{"compound": "KC", "space_group": "I4₁/acd", "system": "B-for-C substitution, 1 out of 16", "method": "GGA-PBEsol", "ΔE_sub [eV]": 2.26}
{"compound": "MnFe2Al", "space_group": "I4/mmm", "system": "Cd substituting for Mn, 1 in 8", "method": "PET-OMat-S (machine-learned potential)", "ΔE_sub [eV]": 2.24}
{"compound": "LaScPd6", "space_group": "P4/mmm", "system": "In substituting for Pd (next to 8 Pd and 4 Sc), 1 in 24", "method": "r2SCAN+SOC", "density of electronic states g(E) within roughly 0.4 eV on either side of the Fermi level [states/eV per atom]": 0.210}
{"compound": "TlHClBr", "space_group": "Cm", "method": "HISS", "electron band mass [mₑ]": 0.61}
{"compound": "ordered Cs₁.₅Rb₀.₅CuP", "space_group": "Pm", "method": "HSE", "computed maximum gap around the Fermi energy [eV]": 1.574, "computed energy gap between occupied and unoccupied states [eV]": 1.574}
{"compound": "Nb₄Mo₈IrRh₃", "space_group": "Cm", "method": "GGA-PBEsol", "computed Eg [eV]": 0.00}
{"compound": "Ta₄Ru₃Al(110)", "space_group": "P4/mmm", "system": "4.2 Å thin film", "method": "HSE", "work function [eV]": 4.37}
{"compound": "Ca₃WO₆", "space_group": "R3̄", "method": "HSE", "V/N [Å³/atom]": 14.0, "observed": "Ca3WO6 (P21/c): volume = 12.91 Å³/atom (diffraction)"}
{"compound": "Ca₂LaYGa₄Si₃Ge", "space_group": "Cm", "method": "MACE-MPA-0 (machine-learned potential)", "transverse wave speed cT in a polycrystalline solid [km s⁻¹]": 2.919, "θD^el [K]": 343.2}
{"compound": "Ag₂SiTe₃", "space_group": "Cc", "method": "MACE-MPA-0 (machine-learned potential)", "V/N [Å³/atom]": 31.4}
{"compound": "Co₅Ni₃Si₄", "space_group": "Pm", "system": "As-for-Si substitution (site 4 of 4), 1 out of 8", "method": "MACE-MPA-0 (machine-learned potential)", "ΔE_sub [eV]": 1.01}
{"compound": "Y₅RhPd₄(101)", "space_group": "P4/mmm", "system": "10.1 Å thin film", "method": "vdW-DF3-opt2", "computed Eg [eV]": 0.00}
{"compound": "TiRhCuAl", "space_group": "F-43m", "system": "neutral Ti vacancy, 32-atom cell, from the pure elements", "method": "GGA-PBEsol", "E_form [eV]": 2.05}
{"compound": "Cd₂HgS₂Se", "space_group": "Cmc2₁", "method": "GGA-PBEsol", "remark": "without LO-TO splitting", "top zone-centre optical mode [cm⁻¹]": 284}
{"compound": "CaZn2Sn2", "space_group": "I4/mmm", "method": "GGA-PBEsol", "density of electronic states g(E) within roughly 0.2 eV on either side of the Fermi level [states/eV per atom]": 0.216}
{"compound": "Ca3InGa", "space_group": "Cmcm", "method": "r²SCAN", "formation enthalpy [eV/atom]": -0.43}
{"compound": "Ca6In2O", "space_group": "Fm-3m", "system": "N substituting for O, 1 in 4", "method": "SevenNet-l3i5 (machine-learned potential)", "ΔE_sub [eV]": 3.26}
{"compound": "Sc₂TiB₆(101̄0)", "space_group": "P6/mmm", "system": "9.3 Å thin film", "method": "GGA-PBEsol", "density of electronic states g(E) within roughly 0.2 eV on either side of the Fermi level [states/eV per atom]": 0.313}
{"compound": "BaRh₆Si₄", "space_group": "P6̄m2", "system": "Pb-for-Si substitution (9-fold site), 1 out of 12", "method": "PET-OMAD-S (machine-learned potential)", "ΔE_sub [eV]": 3.75}
{"compound": "V2Se3", "space_group": "C2/m", "system": "neutral Se vacancy (site 1 of 3), 30-atom cell", "method": "r2SCAN+D3(BJ)", "remark": "doubtful", "mean outward displacement of first-shell atoms from the defect site [Å]": 0.059, "displacement d_max of the most displaced host atom [Å]": 0.167}
{"compound": "ordered PbSnSTe₀.₇₅Se₀.₂₅", "space_group": "Cm", "method": "PET-OMat-S (machine-learned potential)", "formation enthalpy [eV/atom]": -0.42}
{"compound": "HfTaPd6", "space_group": "P63/mmc", "system": "neutral C interstitial, 32-atom cell, from the pure elements", "method": "r2SCAN+D3(BJ)", "E_form [eV]": 2.13}
{"compound": "ordered SnZnTe₁.₂₅Se₀.₇₅", "space_group": "Cmm2", "method": "rev-vdW-DF2", "remark": "doubtful: the k-mesh, or the interpolation on it, may be too coarse", "optical reflectance for 589 nm light [%]": 50.24, "589 nm refractive index": 3.375, "589 nm extinction coefficient": 2.826}
{"compound": "Sc₈As₃Te₄S", "space_group": "R3̄m", "system": "neutral Te on the As site, 32-atom supercell", "method": "DFT-LDA", "density of electronic states g(E) within roughly 0.4 eV on either side of the Fermi level [states/eV per atom]": 0.498}